We ran r2SCAN meta-GGA on A15 SbTi3 and found that its volume is 17.6 Å³ per atom. As measured, it has a volume of 17.76 Å³/atom (diffraction).
We ran DFT-LDA on PbCdSn2Se4 (P2/m) and found that its lowest optical phonon at the zone centre (negative if imaginary) is 38.67 cm⁻¹.
We ran r2SCAN meta-GGA on O7Sc2Sr3 (I4/mmm, #139) (at the lattice parameters of Ba3Sc2O7) and found that its mean distance to the nearest neighbour is 2.255 Å and its mean distance from the Sr site to its first shell of neighbours is 2.893 Å.
We ran HSE06+D3(BJ) on Al2Ge (P-3m1) and found that its density of states within about 0.2 eV of the Fermi level is 0.274 states/eV per atom and its mean Fermi velocity is 12.24 10⁵ m/s.
When CN2VW2 (C2, #5) is calculated with PET-OMAD-S (machine-learned potential), the shear modulus (Hill average) is 219.6 GPa, the Young's modulus (Hill average) is 546.8 GPa, the Poisson's ratio (Hill average) is 0.245, the longitudinal speed of sound in a polycrystal is 7.018 km/s, the transverse speed of sound in a polycrystal is 4.080 km/s and the elastic Debye temperature is 633.6 K.
We ran r2SCAN meta-GGA on Cu4Ti3 (I4/mmm, #139) (-1% biaxial strain parallel to (001)) and found that its volume is 13.6 Å³ per atom. Measurements on unstrained Cu4Ti3 (I4/mmm) find a volume of 13.86 Å³/atom (diffraction).
We ran DFT (PBEsol) on AgS2Y (P-421m, #113) and found that its hole mass (harmonic mean over directions) is 0.627 m_e, its shear modulus (Hill average) is 32.90 GPa, its Young's modulus (Hill average) is 85.47 GPa, its elastic constant C11 is 112.6 GPa, its elastic constant C12 is 58.14 GPa and its elastic constant C13 is 51.17 GPa.
We ran DFT (PBEsol) on Ba2O5Sc2 (P4/mmm, #123) and found that its bulk modulus is 117 GPa.
When Br2Cl4MnRb2 (I4/mmm, #139) is calculated with PET-OMat-S (machine-learned potential), the volume is 30.7 Å³ per atom.
When Al2In2PSb3 (P3m1, #156) is calculated with DFT (PBEsol), the lowest optical phonon at the zone centre (negative if imaginary) is 30.41 cm⁻¹.
When C2GaInV4 (P-6m2, #187) is calculated with DFT (PBEsol) (remark: without LO-TO splitting), the highest zone-center phonon is 712 cm⁻¹.
When Hf3NiRu2 (P4/mmm, #123) is calculated with HSE06 hybrid DFT (remark: doubtful: it includes the strain energy of another functional's geometry), the formation energy is -0.75 eV per atom.
When B2Co2Hf (I4/mmm, #139) is calculated with BEEF-vdW, the lowest optical phonon at the zone centre (negative if imaginary) is 169.5 cm⁻¹.
When A15 IrV3 is calculated with WC, the density of states within about 0.2 eV of the Fermi level is 0.677 states/eV per atom.
We ran r2SCAN meta-GGA on ordered Mo0.5W0.5Ge2 (Cmmm, #65) (pressure: 3 GPa) (remark: without LO-TO splitting) and found that its highest zone-center phonon is 275 cm⁻¹.
We ran DFT (PBEsol) on Cd2Cs4S3Se (Cm, #8) and found that its transverse speed of sound in a polycrystal is 1.232 km/s and its elastic Debye temperature is 126.5 K.
When calcium thioaluminate (R-3m, #166) is calculated with PET-OMAD-S+D3(BJ) (machine-learned potential) (remark: without LO-TO splitting), the highest zone-center phonon is 586 cm⁻¹.
When Rb4HCl3 (Cmmm) (at 6 GPa) is calculated with r2SCAN meta-GGA, the volume is 27.3 Å³ per atom.
When AuIn4Sb5 (Imm2, #44) is calculated with r²SCAN+D3(BJ), the density of states within about 0.4 eV of the Fermi level is 0.409 states/eV per atom.
We ran r2SCAN meta-GGA on CuLaMgP2 (P3m1, #156) (remark: without LO-TO splitting) and found that its highest zone-center phonon is 375 cm⁻¹.
When Cd3SeSnTe3 (R3m, #160) is calculated with HSE06 hybrid DFT, the computed smallest direct gap is 1.413 eV.
We ran r2SCAN meta-GGA on Ag2AlGaS2Te2 (P1, #1) and found that its electron effective mass is 0.16 electron masses.
When bismuth tantalate (Cmc21, #36) is calculated with r²SCAN+D3(BJ)-ATM, the computed smallest direct gap is 3.590 eV. Experimentally, BiTaO4 (P-1) has a band gap of 3.06 eV (powder, UV-vis diffuse reflectance).
We ran r2SCAN meta-GGA on CoNi2Cu3Sn6 (R-3) and found that its density is 8.457 g/cm³, its mean distance to the nearest neighbour is 2.549 Å, its lattice constant a is 6.960 Å, its lattice constant c is 15.15 Å, its mean distance from Ni to its 8 nearest neighbours is 2.586 Å and its mean distance from Co to its 8 nearest neighbours is 2.567 Å.